First-principles data

Crystal & Space group & Case & expt. & Method & Remark & Result \\
\hline
Ta2PtAl3 & P63/mmc & - & - & DFT (PBEsol) & - & electron-phonon resistivity at 300 K 19 μΩ-cm \\
TaNbCo$_{4}$Al$_{6}$ & I4/mmm, tetragonal & - & - & r2SCAN meta-GGA & - & cell volume per atom 13 Å3/atom \\
LaAl$_{2}$Si$_{2}$ & P$\bar{3}$m1, trigonal & +3% biaxial strain in the (0001) plane & - & PET-MAD-S 1.6 (machine-learned potential) & - & lowest ω$_{opt}$(Γ) (< 0 if imaginary) 115.5 cm⁻¹ \\
indium tantalate & Cmmm, orthorhombic & - & InTaO4 (P2/c): highest zone-centre phonon = 829 cm⁻¹ (powder, Raman scattering) & DFT (PBEsol) & without LO-TO splitting & highest-frequency Γ mode without LO–TO splitting 792 cm⁻¹ \\
AuSn$_{2}$ & I4/mcm, tetragonal & - & - & PET-OMAD-S (machine-learned potential) & - & lowest ω$_{opt}$(Γ) (< 0 if imaginary) 23.42 cm⁻¹ \\
half-Heusler ScRhTe & - & +0.75% biaxial strain in the (001) plane & - & r2SCAN meta-GGA & without LO-TO splitting & highest-frequency Γ mode without LO–TO splitting 226 cm⁻¹ \\
IrPb$_{2}$ & Fm$\bar{3}$m, cubic & - & - & r2SCAN meta-GGA & - & density of electronic states g(E) within roughly 0.4 eV on either side of the Fermi level 0.442 states/eV per atom; highest phonon frequency at q = 0 for the cell used in the calculation 125.0 cm⁻¹ \\
HfNiSi & P4/nmm, tetragonal & - & - & PBEsol+DMFT & - & max. long-lived d moment (PM state) 0.094 μB; max. instantaneous d moment 0.993 μB; effective mass enhancement 1.200 \\
Ce2PdZnO6 & R-3 & - & - & DFT (PBEsol) & - & largest local magnetic moment (spin contribution) 0.669 μB \\
CdHgC4N4Se2S2 & C2 & - & - & r2SCAN+D3(BJ)-ATM & doubtful: it includes the strain energy of another functional's geometry & mixing energy relative to CdHgC$_{4}$N$_{4}$Se$_{4}$ and CdHgC$_{4}$N$_{4}$S$_{4}$ in the I$\bar{4}$ structure 0.451 meV per atom \\
arsenopyrite (iron sulfarsenide) & - & at 3 GPa & - & PET-OMAD-S (machine-learned potential) & - & Hill-averaged shear modulus G$_{H}$ 115.4 GPa; Hill-averaged Young's modulus 279.6 GPa; ν$_{H}$ 0.212; v$_{L}$ (polycrystal) 6.910 km s⁻¹; v$_{t}$ (polycrystal) 4.178 km s⁻¹; elastic Debye temperature θ$_{D}$ 575.5 K \\
Fr$_{2}$NbSeCl$_{5}$ & I4mm, tetragonal & -1.5% uniaxial strain along [001] & - & DFT (PBEsol) & - & E(ε) − E(0) 0.224 meV per atom; uniaxial stress (+ tensile, − compressive) -0.163 GPa \\
NaAgCdS$_{2}$ & P3m1, trigonal & - & - & PBE0-1/3 & - & computed band gap 2.2 eV \\
Al$_{2}$Te$_{5}$ & Cmc2$_{1}$, orthorhombic & - & - & r2SCAN+D3(BJ) & - & cell volume per atom 33 Å3/atom \\
Cd$_{2}$ScPd$_{2}$ & C2/m, monoclinic & - & - & BEEF-vdW & without LO-TO splitting & highest-frequency Γ mode without LO–TO splitting 200 cm⁻¹ \\
HfZrSi2O8 & I-4 & +1.2% biaxial strain in the (001) plane & - & HSEsol & - & computed band gap 5.9 eV \\
BaSr$_{2}$CaTe$_{4}$ & P2/m, monoclinic & - & - & HISS & - & computed band gap 2.6 eV \\
SnPtS4 & Imma & on the lattice of SnPtSe4 & - & MGGAC & - & computed band gap 1.5 eV \\
Li2NaTaS4 & P-42m & +4.5% biaxial strain in the (001) plane & - & MACE-MPA-0 (machine-learned potential) & - & cell volume per atom 35 Å3/atom \\
ScGaN2 & P2/m & -1.2% biaxial strain in the (100) plane & - & r2SCAN meta-GGA & - & cell volume per atom 10 Å3/atom \\
solid hydrogen peroxide (HO) & P41212 & - & a = 4.06, c = 8 Å (diffraction), density = 1.6436 g/cm³ (solid, 267 K) & HSE06+D3 & - & c-axis lattice parameter 7.617 angstrom; theoretical density 1.823 g/cm³; average nearest-neighbor distance ⟨d$_{NN}$⟩ 0.992 angstrom; shortest H–X distance (X in the first shell) 0.992 angstrom; longest H–neighbour distance in the first coordination sphere 0.992 angstrom \\
Ca$_{2}$Ag$_{2}$SeTeF$_{2}$ & P4mm, tetragonal & - & - & r2SCAN meta-GGA & without LO-TO splitting & highest-frequency Γ mode without LO–TO splitting 294 cm⁻¹ \\
Rb$_{2}$SrCd$_{2}$S$_{4}$ & C2/m, monoclinic & -1% biaxial strain in the (001) plane & - & r2SCAN meta-GGA & - & longest Rb–neighbour distance in the first coordination sphere 4.224 angstrom; strain component in the direction normal to (001) 0.548 % \\
bismuth triselenide & P$\bar{3}$m1, trigonal & - & Bi2Se3 (R-3m): volume = 28.38 Å³/atom (diffraction) & r2SCAN+D3(BJ) & - & cell volume per atom 30 Å3/atom \\